Simulation summary

When Pb2HfSnO6 (P4/mmm) is calculated with revPBE (remark: doubtful: it includes the strain energy of another functional's geometry), the ΔHf is -1.8 eV atom⁻¹. We ran DFT (PBEsol) on MnFe₂Pt₄Ni₅ (Pmmm, No. 47) and found that its ΔHf is -0.2 eV atom⁻¹. We ran DFT (PBE) on ErCoGa (Pnma, No. 62) and found that its ΔHf is -0.5 eV atom⁻¹. When Na₃PtO₂ (P4₂/mnm, No. 136) is calculated with DFT (PBE), the ΔHf is -1.0 eV atom⁻¹. When SnPtTe₄ (P2/m, No. 10) is calculated with rev-vdW-DF2, the ΔHf is -0.3 eV atom⁻¹. When Mn₃Ge (P6₃/mmc, No. 194) is calculated with DFT-LDA (remark: doubtful: it includes the strain energy of another functional's geometry), the ΔHf is 0.0 eV atom⁻¹. We ran DFT (PBE) on CaTiO₂S (P3m1, No. 156) and found that its ΔHf is -2.5 eV atom⁻¹. When HfWN₂ (P6̄m2, No. 187) is calculated with DFT (PBEsol), the ΔHf is -1.0 eV atom⁻¹. When Pt3Se4Te2 (P-3m1) (P-3m1 order with 67% unlike pairs) is calculated with PBE+D3(BJ), the ΔHf is -0.4 eV atom⁻¹. We ran DFT (PBE) on diiron silicide (P3̄m1, No. 164) and found that its ΔHf is -0.4 eV atom⁻¹. Experiment gives Fe2Si (phase not stated) a formation enthalpy of -77.9 kJ/mol. We ran PET-MAD-S 1.6 (machine-learned potential) on MgCdHgSe₃ (P3m1, No. 156) and found that its ΔHf is -0.8 eV atom⁻¹. We ran PET-MAD-S 1.6 (machine-learned potential) on C49-titanium disilicide and found that its ΔHf is -0.6 eV atom⁻¹. As measured, TiSi2 (Fddd) has a formation enthalpy of -170.9 kJ/mol (powder, high-temperature calorimetry). When Zr₂VRu₃Si₃ (Amm2, No. 38) is calculated with BLYP (remark: doubtful: it includes the strain energy of another functional's geometry), the ΔHf is -0.6 eV atom⁻¹. When TiIrSi₄ (Amm2, No. 38) is calculated with DFT-LDA (remark: doubtful: it includes the strain energy of another functional's geometry), the ΔHf is -0.4 eV atom⁻¹. When Ga₅AlN₅As (Cm, No. 8) is calculated with SevenNet-l3i5 (machine-learned potential), the ΔHf is -0.4 eV atom⁻¹. When Ir2Au2Ga3Sn3 (Pm) is calculated with PET-MAD-S 1.6 (machine-learned potential), the ΔHf is -0.2 eV atom⁻¹. We ran MACE-MPA-0 (machine-learned potential) on SnSi₃C₂Ge₂ (Pmm2, No. 25) (remark: doubtful: it relaxed to a cell whose proportions differ from the given one's by over 8%) and found that its ΔHf is 0.2 eV atom⁻¹. We ran DFT (PBE) on TiTaAlC (P-3m1) (remark: doubtful: it includes the strain energy of another functional's geometry) and found that its ΔHf is -0.7 eV atom⁻¹. When RuNi₂Cd (Fm3̄m, No. 225) is calculated with MS2, the ΔHf is 0.3 eV atom⁻¹. When Cd₂Ge₂N₃I₃ (R3, No. 146) is calculated with DFT (PBEsol), the ΔHf is 0.1 eV atom⁻¹. When LiTi₂S₄ (Fd3̄m, No. 227) is calculated with MACE-MPA-0 (machine-learned potential), the ΔHf is -1.4 eV atom⁻¹. We ran DFT (PBE) on AlTaCl₈ (P2, No. 3) (remark: doubtful: it includes the strain energy of another functional's geometry) and found that its ΔHf is -1.5 eV atom⁻¹. When HgInAlTe₄ (I4̄, No. 82) is calculated with DFT (PBEsol), the ΔHf is -0.3 eV atom⁻¹. We ran vdW-DF-C09 on Cd₄HgTe₅ (Cm, No. 8) and found that its ΔHf is -0.2 eV atom⁻¹. We ran DFT (PBEsol) on TiSnO4 (Cmmm) and found that its ΔHf is -2.4 eV atom⁻¹. When Sc₂InAlN₄ (Cmmm, No. 65) is calculated with PET-OMat-S (machine-learned potential), the ΔHf is -1.1 eV atom⁻¹. When NaAg₄Sb₂ (R3̄m, No. 166) is calculated with rev-vdW-DF2, the ΔHf is 0.0 eV atom⁻¹. When WTaS₃Se (P3m1, No. 156) is calculated with PBE+D3(BJ), the ΔHf is -1.0 eV atom⁻¹. When TaSi₄C₅ (P3m1, No. 156) is calculated with DFT (PBEsol), the ΔHf is -0.1 eV atom⁻¹. We ran PET-OMat-S (machine-learned potential) on Ga₃Al₃N₅As (Cm, No. 8) and found that its ΔHf is -0.7 eV atom⁻¹. When In₄AlN₃Sb₂ (R3m, No. 160) is calculated with PET-OMat-S (machine-learned potential), the ΔHf is -0.1 eV atom⁻¹. We ran DFT-LDA on In2Al2NSb3 (R3m) and found that its ΔHf is 0.1 eV atom⁻¹.